DFT results

Experiment gives unstrained Cu2O (cuprite, Pn-3m) a band gap of 2.0 eV. B3LYP predicts that cubic cuprous oxide (Pn-3m) (ε_[110] = +3%, uniaxial) has a calculated direct gap Eg,dir of 2.474 eV.

As measured, YNbO4 (C2/c) has a band gap of 4.4 eV (transmittance). DFT-HSE06 predicts that tetragonal yttrium niobate (I4₁/amd) has a calculated direct gap Eg,dir of 5.686 eV.

optPBE-vdW predicts that Ga3AlP2Sb2 (P3m1) (-2% uniaxial strain along [11-20]) has an average DOS within approximately ±0.2 eV of the Fermi level of 0.054 states/eV per atom, an E_strain of 2.849 meV/atom and a stress along the uniaxial loading direction (positive for tension) of -1.762 GPa.

DFT-PBEsol predicts that orthorhombic Y₂Ir₂Cu (Immm) (ε_[010] = -1.5%, uniaxial) has a V/N of 19.0 Å3/atom.

WC gives L21 TaFe₂Al a V/N of 12.6 Å3/atom.

r2SCAN+D3(BJ) predicts that rhombohedral ZrOHI (R-3m) (in the ThOHI lattice) has a frequency of the lowest Γ-point optical mode (negative values denote imaginary frequencies) of -154.8 1/cm.

BLYP gives rhombohedral PdAu (R-3m) an average DOS within approximately ±0.4 eV of the Fermi level of 0.811 states/eV per atom.

WC predicts that orthorhombic Au₃TaSe₂Te₂ (Cmm2) has a calculated energy gap of 0.62 eV.

SCAN gives monoclinic GaB₂AlN₃As (Pm) a calculated energy gap of 0.23 eV.

MACE-MPA-0 (machine-learned potential) predicts that orthorhombic PdRh₂ (Immm) has a frequency of the lowest Γ-point optical mode (negative values denote imaginary frequencies) of 124.0 1/cm.

HSEsol gives monoclinic PdAuZn (Cm) (-1.5% (001) biaxial strain) an average DOS within approximately ±0.2 eV of the Fermi level of 0.189 states/eV per atom, an E_strain of 5.169 meV/atom and a mean in-plane stress σ∥ (positive = tensile) of -3.640 GPa.

DFT-PBEsol gives monoclinic La₂Ag₂O₅ (C2/m) (pressure: 8 GPa) a V/N of 13.8 Å3/atom.